Simulation summary

Cu7Cd (space group Fm-3m), +1.5% uniaxial strain along [001] / PET-OMat-S (machine-learned potential) / volume 13.0 Å³ per atom
ordered ZnSn0.75Si0.25P2 (space group C2), -1.2% biaxial strain in the (001) plane / r2SCAN meta-GGA / volume 21.3 Å³ per atom
SeO2 (selenium(IV) oxide) (space group Pmc2_1), at 1 GPa / HSE06+D3 / volume 14.2 Å³ per atom; vs expt.: SeO2 (P42/mbc) at ambient pressure: volume 14.58 Å³/atom (139 K, diffraction)
BeAu2GeO4 (space group I-4) / SevenNet-0 (machine-learned potential) / volume 12.6 Å³ per atom
Zr3NbTi2Ge4 (space group Amm2), -1.6% biaxial strain in the (100) plane / DFT (PBEsol) / volume 17.2 Å³ per atom
CoPt4 (space group I4/mmm), spins alternating (101) planes / DFT (PBEsol) / volume 14.2 Å³ per atom
Mg4GaPb (space group Imma) / r2SCAN meta-GGA / volume 24.4 Å³ per atom
Fe2P2O7 (space group P21/c) / MACE-MPA-0 (machine-learned potential) / volume 11.8 Å³ per atom; vs expt.: volume 11.11 Å³/atom (298 K, diffraction)
ordered Hf0.5Zr0.5GeO4 (space group P-42m) / r2SCAN meta-GGA / volume 10.6 Å³ per atom
C6H4N2O4 (space group P21/c), at 4.5 GPa / HSE06+D3 / volume 8.7 Å³ per atom; vs expt.: C6H4N2O4 (P21/c) at ambient pressure: volume 10.37 Å³/atom (90 K, diffraction)
GaAl4N2As3 (space group I-4m2) / r²SCAN-L / volume 16.8 Å³ per atom
V3WCN2 (space group Imm2) / PET-OMAD-S (machine-learned potential) / volume 9.8 Å³ per atom
SrSn2Te3 (space group P-3m1) / DFT-LDA / volume 32.6 Å³ per atom
ordered Cd0.5Zn0.5Se0.75Te0.25 (space group C2) / HSE06 hybrid DFT / volume 27.3 Å³ per atom
Au6In5Bi (space group R32) / PET-OMAD-S (machine-learned potential) / volume 22.5 Å³ per atom
Rb2UO4 (space group I4/mmm) / HSE06 hybrid DFT / volume 19.0 Å³ per atom
Cd5HgS5Te (space group P3m1), at 2 GPa / HSE06 hybrid DFT / volume 26.2 Å³ per atom
ScRhInAl4 (space group P4/mmm) / HSE06 hybrid DFT / volume 17.7 Å³ per atom
bcc vanadium, +1% biaxial strain in the (111) plane / DFT-LDA / volume 12.5 Å³ per atom; vs expt.: unstrained V (Im-3m): volume 13.83 Å³/atom (diffraction)
YIn2AlN4 (space group I4/mmm) / PET-MAD-S 1.6 (machine-learned potential) / volume 12.2 Å³ per atom
Mo2ZrSnS8 (space group Amm2) / rVV10 / volume 21.0 Å³ per atom
Na2H16SO12 (space group P-1) / PET-OMat-S+D3(BJ) (machine-learned potential) / volume 8.5 Å³ per atom; vs expt.: volume 8.45 Å³/atom (293 K, diffraction)
K2Ti4O9 (space group C2/m), at 4 GPa / r2SCAN meta-GGA / volume 12.6 Å³ per atom
Cu4NiCd (space group P4/mmm) / DFT-LDA / volume 12.0 Å³ per atom
BaRu2Ge2 (space group Fddd), at 1.5 GPa / SevenNet-l3i5 (machine-learned potential) / volume 21.7 Å³ per atom
Pb3SeTe2 (space group P-3m1) / PET-OMAD-S (machine-learned potential) / volume 31.7 Å³ per atom
ordered In0.2Ga0.8P0.8Sb0.2 (space group R3m) / DFT (PBEsol) / volume 22.7 Å³ per atom
CdZn7O8 (space group P3m1) / HSE06 hybrid DFT / volume 12.5 Å³ per atom
La3YAu4Sn4 (space group C2/m) / r2SCAN meta-GGA / volume 26.2 Å³ per atom
AuAlSe2 (space group I-42d) / DFT-LDA / volume 23.3 Å³ per atom
ZnIn4P4S (space group R3m) / r2SCAN meta-GGA / volume 24.7 Å³ per atom
ramsdellite titania (space group Pnma), +1.5% uniaxial strain along [010] / HSE06 hybrid DFT / volume 11.5 Å³ per atom; vs expt.: unstrained TiO2 (Pnma): volume 11.43 Å³/atom (diffraction)